First-principles data

According to PET-MAD-S 1.6 (machine-learned potential), Zr4C3Si (P63/mmc) has a formation enthalpy of -0.98 eV atom⁻¹. At the r2SCAN meta-GGA level, NbTiAl10 (R-3) shows a calculated VBM–CBM gap of 0.00 eV. According to DFT-LDA, Bi2MnTe4 (R-3m) (+1.5% uniaxial strain along [11-20]) (remark: not the ground state) has a largest single-site spin moment (m_max) of 4.596 μB. As measured, unstrained Bi2MnTe4 (R-3m) has an ordered moment of 4.04 μB (for Mn, 10 K, neutron powder diffraction). According to PET-OMat-S (machine-learned potential), ZnMgSe2 (R-3m) (-1% uniaxial strain along [0001]) (remark: without LO-TO splitting) has a top zone-centre optical mode of 255 1/cm. At the DFT (PBEsol) level, AlCuCoTi (P4mm) (+0.5% uniaxial strain along [100]) shows a lattice parameter c of 6.414 angstrom, a theoretical density of 6.463 g/cm3, an average distance from each atom to its closest neighbor of 2.496 angstrom, a minimum first-shell distance around Cu of 2.530 angstrom, a distance from Cu to its farthest first-shell neighbor of 3.036 angstrom and a mean strain normal to the load axis of -0.170 %. According to DFT (PBEsol), NbTiSi2 (Immm) (-3.6% uniaxial strain along [010], other dimensions held) has a softest optical mode frequency at q = 0 (negative if unstable) of 105.0 1/cm. According to r2SCAN meta-GGA, Ni3Cu3Sn2 (Pm) (+1.5% shear strain between [010] and [001]) has a near-Fermi-level density of states (DOS, window half-width ≈ 0.2 eV) of 0.458 states/eV per atom, a strain energy per atom of 0.531 meV per atom and a shear stress σ_s of 0.875 GPa. According to r2SCAN+rVV10, W3NbTe8 (Pmm2) has a calculated VBM–CBM gap of 0.00 eV. At the DFT (PBEsol) level, nickel(II) selenide (Fm-3m) shows a lattice parameter along the a axis of 4.902 angstrom, a theoretical density of 7.761 g/cm3, an average distance from each atom to its closest neighbor of 2.451 angstrom, a minimum first-shell distance around Se of 2.451 angstrom and a distance from Se to its farthest first-shell neighbor of 2.451 angstrom. In experiments on NiSe (mäkinenite (γ), R3m), the density is 7.22 g/cm³ (calculated from X-ray cell). According to BLYP, Sn2TiZrS8 (C2/m) (-3.6% biaxial strain in the (001) plane, other dimensions held) (remark: doubtful: the gap is so narrow that the bands may be crossed or inverted) has a calculated VBM–CBM gap of 0.10 eV. At the SevenNet-0 (machine-learned potential) level, NiCo2VSi2 (Pmc21) (+0.8% biaxial strain in the (001) plane) shows a volume of 11.7 Å3/atom. According to DFT (PBEsol), AlAgSb4O12 (P2/m) (remark: doubtful: it includes the strain energy of another functional's geometry) has a formation enthalpy of -1.25 eV atom⁻¹. According to PET-MAD-S 1.6 (machine-learned potential), Sn3C2Ge (P3m1) has a softest optical mode frequency at q = 0 (negative if unstable) of 54.51 1/cm. At the PET-OMat-S (machine-learned potential) level, Pd10HfCa (P6/mmm) shows a volume of 17.7 Å3/atom. At the Stillinger-Weber (force field) level, HgCdSSe (R3m) (-1% biaxial strain in the (0001) plane) shows a softest optical mode frequency at q = 0 (negative if unstable) of 64.90 1/cm. At the HSE06@PBE level, a nanosheet of tin(II) telluride shows an E_vac − E_CBM of 3.11 eV.